DFT results

* orthorhombic ordered InSe$_{0.5}$S$_{0.5}$ (Pnma): r2SCAN+D3(BJ) average volume per atom 28 Å³ per atom
* TaW2Mo2C5 (P3m1), at 3 GPa: PBE average volume per atom 11 Å³ per atom
* monoclinic CuCo$_{2}$CrO$_{4}$ (C2/m), (001) biaxial strain, ε = -1%: PET-OMat-S (machine-learned potential) average volume per atom 10 Å³ per atom
* tetragonal KMgBi (P4/nmm): PET-OMAD-S (machine-learned potential) average volume per atom 33 Å³ per atom
* CoFe (Cmm2), +1.5% biaxial strain in the (010) plane: MEAM (force field) average volume per atom 12 Å³ per atom; vs experiment: unstrained CoFe (Pm-3m): volume = 11.66 Å³/atom (diffraction)
* trigonal ordered Si$_{0.5}$Sn$_{0.5}$ (P3m1), (11$\bar{2}$0) biaxial strain, ε = -2%: PBEsol average volume per atom 26 Å³ per atom
* orthorhombic NbTi$_{3}$Si$_{4}$ (Pmmm): PBEsol average volume per atom 14 Å³ per atom
* CdI2-type nickel(IV) oxide, (0001) biaxial strain, ε = +0.5%: PET-MAD-S 1.6+D3(BJ) (machine-learned potential) average volume per atom 10 Å³ per atom
* rock-salt RbCl (Fm-3m), at 3 GPa: MACE-MPA-0 (machine-learned potential) average volume per atom 32 Å³ per atom; vs experiment: RbCl (Fm-3m) at ambient pressure: volume = 35.60 Å³/atom (diffraction)
* hexagonal ZrWAlC (P$\bar{6}$m2): PBEsol average volume per atom 15 Å³ per atom
* HgGa2S4 (C2): PBEsol average volume per atom 22 Å³ per atom; vs experiment: HgGa2S4 (I-4): volume = 22.21 Å³/atom (diffraction)
* monoclinic HgZn$_{7}$SeTe$_{7}$ (Pm): r2SCAN average volume per atom 29 Å³ per atom
* trigonal VW$_{7}$N$_{8}$ (P3m1), +1.5% strain applied along the [0001] axis: PET-MAD-S 1.6 (machine-learned potential) average volume per atom 10 Å³ per atom
* β-plumbic oxide (P4$_{2}$/mnm): PBEsol+D3(BJ) average volume per atom 14 Å³ per atom; vs experiment: volume = 13.88 Å³/atom (diffraction)
* tetragonal LiCuIn$_{2}$Se$_{4}$ (I$\bar{4}$): MACE-MPA-0+D3(BJ) (machine-learned potential) average volume per atom 25 Å³ per atom
* GaYBN3 (P3m1): PBEsol average volume per atom 11 Å³ per atom
* tetragonal Li$_{2}$GeWO$_{6}$ (P4/m): PBEsol average volume per atom 10 Å³ per atom
* orthorhombic CuZnF$_{4}$ (Cmmm): LDA average volume per atom 11 Å³ per atom
* orthorhombic NiSb$_{2}$ (nickel diantimonide) (Pnnm), (010) biaxial strain, ε = -1.5%: PET-MAD-S 1.6 (machine-learned potential) average volume per atom 21 Å³ per atom; vs experiment: unstrained NiSb2 (Pnnm): volume = 19.00 Å³/atom (diffraction)
* hexagonal diamond Si (P63/mmc): revPBE average volume per atom 21 Å³ per atom; vs experiment: Si (Fd-3m): volume = 20.02 Å³/atom (298 K, diffraction)
* orthorhombic NbCoCu (Imma), +1.2% strain applied along the [001] axis: r2SCAN average volume per atom 13 Å³ per atom
* orthorhombic CdZnSeS (Pmm2): Stillinger-Weber (force field) average volume per atom 24 Å³ per atom
* rhombohedral TaMoC$_{2}$ (R$\bar{3}$m): PET-MAD-S 1.6 (machine-learned potential) average volume per atom 11 Å³ per atom
* K2HI (P4/mmm), at 1 GPa: PBEsol average volume per atom 28 Å³ per atom
* cubic perovskite PbSnO3 (Pm-3m): PBEsol average volume per atom 14 Å³ per atom; vs experiment: PbSnO3 (Fd-3m): volume = 15.39 Å³/atom (diffraction)
* monoclinic ordered HgSe$_{0.5}$Te$_{0.5}$ (C2/m): PET-MAD-S 1.6 (machine-learned potential) average volume per atom 29 Å³ per atom
* GeSi2N4 (Pm), +1.6% biaxial strain in the (001) plane: PBE average volume per atom 12 Å³ per atom
* tetragonal Pb$_{2}$HfTiO$_{6}$ (I4mm), (100) biaxial strain, ε = +2%: r2SCAN average volume per atom 14 Å³ per atom
* trigonal Hg$_{2}$Cd$_{2}$S$_{3}$Se (P3m1): r2SCAN average volume per atom 27 Å³ per atom
* monoclinic Ag$_{3}$AuCu$_{2}$Sn$_{2}$ (Pm): PET-MAD-S 1.6 (machine-learned potential) average volume per atom 17 Å³ per atom
* TaVS5 (I4mm): PBE average volume per atom 32 Å³ per atom
* trigonal Cu$_{2}$GaAlO$_{4}$ (P$\bar{3}$m1): PBE average volume per atom 11 Å³ per atom